Simulation summary

Q: What does RPBE give for Pd (#225) (under uniaxial strain of +1% in the [111] direction)?
A: The volume is 15.8 Å³/atom.
In the lab, unstrained Pd (Fm-3m) shows a volume of 14.75 Å³/atom (diffraction).